Relaxed structures from a DFT study of anatase TiO2 (I41/amd) with Zr on 1.56% of the Ti sites (4.6×10²⁰ cm⁻³); periodic array of neutral dopants, at the undoped r2SCAN lattice

They can include metastable forms, forms that only their symmetry keeps from distorting, and reference structures, such as a clean host or a free molecule. Many lattices were held, and may come from another functional.

A doped cell (128 O, 63 Ti and 1 Zr atoms), relaxed in r2SCAN on the undoped crystal's lattice:
192
Lattice="-7.5551 -7.5551 9.58 -7.5551 7.5551 -9.58 7.5551 -7.5551 -9.58" pbc="T T T"
Ti 0.036 -0.944 -17.943
O 0.034 -0.944 -15.927
Ti -1.861 -0.944 -15.502
O 1.903 -2.838 -15.154
O -1.875 -2.839 -15.14
O -1.875 0.95 -15.14
O -1.866 -0.944 -13.538
Ti -1.89 -2.847 -13.158
Ti 1.881 -2.841 -13.172
Ti -1.89 0.958 -13.158
O -3.778 -2.832 -12.757
O -0.004 -2.85 -12.761
O -3.778 0.943 -12.757
O -5.666 -2.843 -11.173
O -1.889 -2.843 -11.173
O 1.884 -2.819 -11.191
O -5.666 0.954 -11.173
O -1.889 0.954 -11.173
O -5.667 4.726 -11.182
Ti -3.778 -6.613 -10.77
Ti -3.778 -2.835 -10.769
Ti 0.002 -2.835 -10.774
Ti -3.778 0.946 -10.769
O -3.778 -4.725 -10.366
O 0.006 -4.725 -10.369
O 3.778 -4.688 -10.418
O -3.778 -0.944 -10.368
O -0.007 -0.944 -10.371
O -3.778 2.836 -10.366
O 3.778 -6.533 -8.87
O -7.547 -6.612 -8.789
O -3.778 -6.612 -8.784
O -0.008 -6.612 -8.789
O -7.556 -2.834 -8.789
O -3.778 -2.834 -8.786
O 0.001 -2.834 -8.789
O -7.556 0.945 -8.789
O -3.778 0.945 -8.786
O -7.547 4.723 -8.789
Ti -3.778 -8.499 -8.371
Ti -0.036 -8.499 -8.364
Ti -7.557 -4.724 -8.382
Ti -3.778 -4.723 -8.379
Ti 0.002 -4.724 -8.382
Ti 3.778 -4.685 -8.401
Ti -7.556 -0.944 -8.386
Ti -3.778 -0.944 -8.382
Ti 0.001 -0.944 -8.386
Ti -7.557 2.835 -8.382
Ti -3.778 2.834 -8.379
O -5.656 -8.499 -7.961
O -1.899 -8.499 -7.961
O -5.667 -4.723 -7.976
O -1.888 -4.723 -7.976
O 1.89 -4.714 -7.976
O -5.667 -0.944 -7.979
O -1.888 -0.944 -7.979
O -5.667 2.834 -7.976
O 1.811 -8.499 -7.895
O 5.744 -8.499 -7.895
O -3.778 -8.499 -6.386
O -7.558 -4.728 -6.396
O -3.778 -4.714 -6.394
O 0.003 -4.728 -6.396
O 3.778 -4.734 -6.406
O -7.558 -0.944 -6.399
O -3.778 -0.944 -6.397
O 0.003 -0.944 -6.399
O -7.558 2.839 -6.396
O -3.778 2.826 -6.394
O -0.034 -8.499 -6.347
O 3.778 -8.499 -6.268
Ti -5.657 -8.499 -5.958
Ti -1.898 -8.499 -5.958
Ti -9.446 -4.72 -5.988
Ti -5.668 -4.723 -5.991
Ti -1.887 -4.723 -5.991
Ti 1.891 -4.72 -5.988
Ti -9.446 -0.944 -5.995
Ti -5.668 -0.944 -5.996
Ti -1.887 -0.944 -5.996
Ti -9.446 2.832 -5.988
Ti -5.668 2.835 -5.991
Ti 1.861 -8.499 -5.922
O -1.903 -10.393 -5.574
O 1.875 -10.394 -5.56
O -5.652 -6.606 -5.574
O -1.903 -6.606 -5.574
O 1.875 -6.605 -5.56
O -9.448 -2.834 -5.583
O -5.676 -2.833 -5.592
O -1.879 -2.833 -5.592
O 1.893 -2.834 -5.583
O -9.448 0.945 -5.583
O -5.676 0.944 -5.592
O -1.879 0.944 -5.592
O -5.672 -8.499 -3.985
O -1.883 -8.499 -3.985
O 1.866 -8.499 -3.958
O -9.455 -4.713 -3.995
O -5.683 -4.718 -4.004
O -1.872 -4.718 -4.004
O 1.9 -4.713 -3.995
O -9.453 -0.944 -4.008
O -5.665 -0.944 -4.008
O -1.89 -0.944 -4.008
O -9.455 2.825 -3.995
O -5.683 2.83 -4.004
Ti -1.881 -10.396 -3.592
Ti 1.89 -10.402 -3.578
Ti -5.674 -6.603 -3.592
Ti -1.881 -6.603 -3.592
Ti 1.89 -6.597 -3.578
Ti -9.449 -2.828 -3.592
Ti -5.68 -2.832 -3.607
Ti -1.875 -2.832 -3.607
Ti 1.894 -2.828 -3.592
Ti -9.449 0.939 -3.592
Ti -5.68 0.943 -3.607
Ti -1.875 0.943 -3.607
O -3.778 -10.394 -3.2
O 0.004 -10.405 -3.181
O -7.559 -6.594 -3.181
O -3.778 -6.605 -3.2
O 0.004 -6.594 -3.181
O -3.778 -2.856 -3.227
O -11.333 -2.824 -3.177
O -7.564 -2.822 -3.19
O 0.008 -2.822 -3.19
O -11.333 0.935 -3.177
O -7.564 0.933 -3.19
O -3.778 0.967 -3.227
O -1.884 -10.374 -1.611
O -5.671 -6.625 -1.611
O -1.884 -6.625 -1.611
O -9.443 -2.829 -1.602
O -5.672 -2.847 -1.625
O -1.883 -2.847 -1.625
O -13.222 0.94 -1.602
O -9.443 0.94 -1.602
O -5.672 0.958 -1.625
O -1.883 0.958 -1.625
Ti -3.778 -2.861 -1.263
Ti -3.778 0.972 -1.263
Ti -3.778 -10.379 -1.227
Ti -0.002 -10.39 -1.194
Ti -7.554 -6.609 -1.194
Ti -3.778 -6.62 -1.227
Ti -0.002 -6.609 -1.194
Ti -11.333 -2.831 -1.19
Ti -7.557 -2.831 -1.197
Ti 0.002 -2.831 -1.197
Ti -7.557 0.942 -1.197
O -3.778 -0.944 -0.917
O -0.006 -12.28 -0.789
O -3.778 -8.499 -0.799
O 0.007 -8.499 -0.791
O -3.778 -4.756 -0.838
O -7.549 -4.719 -0.789
O -0.006 -4.719 -0.789
O -11.333 -0.944 -0.782
O -7.543 -0.944 -0.778
O -0.012 -0.944 -0.778
O -3.778 -2.911 0.71
O -3.778 -10.378 0.776
O -7.554 -6.61 0.791
O -3.778 -6.621 0.776
O -11.333 -2.832 0.796
O -7.563 -2.832 0.791
Ti -3.778 -8.499 1.186
Ti -3.778 -4.758 1.179
Ti -7.553 -4.72 1.197
Zr -3.778 -0.944 1.197
O -1.89 -12.269 1.604
O -5.665 -8.499 1.599
O -1.89 -8.499 1.599
O -9.443 -4.721 1.604
O -5.665 -4.73 1.604
O -1.89 -4.73 1.604
O -3.778 -8.499 3.177
O -7.552 -4.716 3.184
O -3.778 -4.71 3.174
Ti -5.664 -8.499 3.585
Ti -9.442 -4.72 3.589
Ti -5.664 -4.723 3.592
O -5.662 -6.61 3.997
O -5.657 -8.499 5.572
O -9.427 -4.725 5.576
O -5.655 -4.73 5.585
Ti -5.661 -6.616 5.987
O -7.547 -6.622 6.39
Ti -7.554 -6.613 8.383
